DFT results

1. Mn$_{5}$Pt$_{2}$Pd$_{3}$ [P2/m, No. 10]: DFT-PBE enthalpy of formation -0.3 eV per atom
2. rock-salt iron(II) oxide, (001) in-plane biaxial strain of +1%, no out-of-plane cell relaxation: PW91 density of states N(E) averaged over approximately E$_{F}$ ± 0.2 eV 0.640 states/eV per atom, average band velocity magnitude at E$_{F}$ 3.158 10⁵ m/s, degree of spin polarisation around E$_{F}$ -99.87 %, highest spin magnetic moment among all atomic sites 3.646 μB [measured: FeO (Fm-3m): ordered moment 4.03 μB (for Fe, for the composition Fe₀.₉₉O, at 8 K, by neutron diffraction, on a powder)]
3. Zr3Mg [Pm-3n]: LDA (VWN) (remark: doubtful) density of states N(E) averaged over approximately E$_{F}$ ± 0.2 eV 1.049 states/eV per atom
4. ordered Mg$_{0.6}$Zn$_{0.4}$S [Immm, No. 71]: PBE+D3(BJ) (remark: doubtful) hole effective mass (harmonic mean over directions) 0.739 m_0
5. magnesium titanate (MgTiO$_{3}$) [R$\bar{3}$, No. 148], with the lattice vectors of MgSnO$_{3}$: GW (G₀W₀@PBEsol) computed smallest direct gap 5.489 eV [measured: unstrained MgTiO3 (geikielite, R-3): band gap 3.7 eV]
6. rhodium monotelluride (RhTe) [P6$_{3}$mc, No. 186]: DFT-PBE computed band-gap energy 0.0 eV
7. Mn$_{2}$CoFe [P4/mmm, No. 123]: SevenNet-l3i5 (machine-learned potential) (remark: doubtful: it relaxed to a cell whose proportions differ from the given one's by over 8%) lowest q = 0 optical phonon frequency ν$_{opt}$ (minus sign if imaginary) 173.6 cm^-1
8. Ba$_{2}$Mn$_{2}$OSe$_{2}$F$_{2}$ [I4/mmm, No. 139], (101)-layered antiferromagnetic order: DFT-PBEsol computed band-gap energy 0.3 eV
9. TiRuV$_{4}$W$_{2}$O$_{20}$ [Pm, No. 6], ε_[001] = -1.2%, uniaxial: DFT-PBE longest O bond length in the first coordination shell 1.991 Å, average lateral strain 0.272 %
10. WZ aluminum arsenide: DFT-r2SCAN polycrystalline shear modulus in the Voigt-Reuss-Hill approximation 43.62 GPa, VRH-averaged elastic modulus E 109.9 GPa, structural energy difference relative to the Pa$\bar{3}$ form -173.1 meV atom⁻¹, Hill-averaged Poisson ratio 0.260, empirically estimated Vickers hardness 6.587 GPa [measured: AlAs (F-43m): shear modulus 42.4 GPa, Young's modulus 116 GPa, Poisson's ratio 0.27; AlAs (sphalerite, F-43m): microindentation hardness 5 GPa (50 g load)]
11. Ba$_{3}$Cd$_{2}$Sb$_{4}$ [C2/m, No. 12], ε_[010] = +1%, uniaxial: WC volume 34 Å³ per atom [measured: unstrained Ba3Cd2Sb4 (C2/m): volume 34.31 Å³/atom (120 K, diffraction)]
12. CaFCl [P4/nmm, No. 129], under biaxial strain of +1.5% in the (001) plane: r²SCAN+D3(BJ) volume 17 Å³ per atom [measured: unstrained CaFCl (P4/nmm): volume 17.23 Å³/atom (diffraction)]
13. ZnSnO$_{2}$ [Pm, No. 6], P = 4 GPa: DFT-r2SCAN volume 14 Å³ per atom
14. LiCuBr$_{2}$ [P4/mmm, No. 123]: SevenNet-l3i5 (machine-learned potential) volume 20 Å³ per atom
15. CaCrCl5 [C2/c]: DFT-PBE (remark: doubtful) hole effective mass (harmonic mean over directions) 3.069 m_0
16. LiPdGa2 [Fm-3m]: SevenNet-l3i5 (machine-learned potential) volume 15 Å³ per atom [measured: volume 13.87 Å³/atom (diffraction)]
17. AgCuN [P6$_{3}$/mmc, No. 194]: PET-OMat-S (machine-learned potential) lowest q = 0 optical phonon frequency ν$_{opt}$ (minus sign if imaginary) 37.58 cm^-1
18. Pb3HfTi2O9 [Cmmm]: DFT (LDA) a-axis lattice constant 5.586 Å, length of lattice vector b 16.75 Å, length of lattice vector c 3.975 Å, mass per unit volume 9.284 g cm⁻³, mean nearest-neighbor separation 2.076 Å, shortest Hf–X distance (X in the first shell) 1.987 Å
19. Zn3S2Te [P3m1], -2% biaxial strain in the (0001) plane: DFT (LDA) strain perpendicular to the (0001) plane 1.300 %
20. LaRh$_{2}$InBi [I4mm, No. 107]: MACE-MPA-0 (machine-learned potential) enthalpy of formation -0.5 eV per atom
21. ZrO2 [P42/nmc], +3% uniaxial strain along [110], other dimensions held: DFT-PBEsol mean nearest-neighbor separation 2.088 Å, shortest O–X distance (X in the first shell) 2.088 Å, longest O bond length in the first coordination shell 2.088 Å
22. CdMnSSe [Cm, No. 8], under biaxial strain of -1% in the (001) plane: SevenNet-0 (machine-learned potential) strain energy 0.844 meV atom⁻¹, direction-averaged in-plane stress σ$_{ip}$ (positive for tension) -0.519 GPa
23. CsRbPdIBr5 [Imm2, No. 44]: DFT-r2SCAN computed band-gap energy 0.5 eV
24. FeRh2Pd [P4mm]: LDA (VWN) computed band-gap energy 0.0 eV
25. TaTeSe, 2D slab, +1.6% in-plane uniaxial strain perpendicular to the shortest lattice vector: PET-MAD-S 1.6 (machine-learned potential) strain energy 1.671 meV atom⁻¹, uniaxial stress (tension positive) 0.919 N/m
26. hexagonal WSi2 [P6222]: DFT-PBE lowest q = 0 optical phonon frequency ν$_{opt}$ (minus sign if imaginary) 151.3 cm^-1
27. Nb3CoPd2Ge3 [Amm2]: SevenNet-0 (machine-learned potential) (remark: without LO-TO splitting) highest Γ-point phonon frequency 240 cm^-1
28. trigonal Te [P3121], -4.5% uniaxial strain along [1-100]: PET-OMat-S+D3(BJ) (machine-learned potential) lowest q = 0 optical phonon frequency ν$_{opt}$ (minus sign if imaginary) 78.66 cm^-1
29. cubic potassium tantalate, ε_[111] = -4.5%, uniaxial: DFT-r2SCAN strain energy 23.06 meV atom⁻¹, applied uniaxial stress (σ > 0 for tension) -12.87 GPa
30. Cd$_{6}$S$_{4}$SeTe [P3m1, No. 156]: AM05 volume 27 Å³ per atom
31. ordered Ge$_{0.5}$Si$_{0.5}$O$_{2}$ [C2/m, No. 12], P = 6 GPa: DFT-PBEsol hole effective mass (harmonic mean over directions) 1.233 m_0
32. Pb$_{2}$HfSnO$_{6}$ [C2/m, No. 12]: LAK computed smallest direct gap 3.125 eV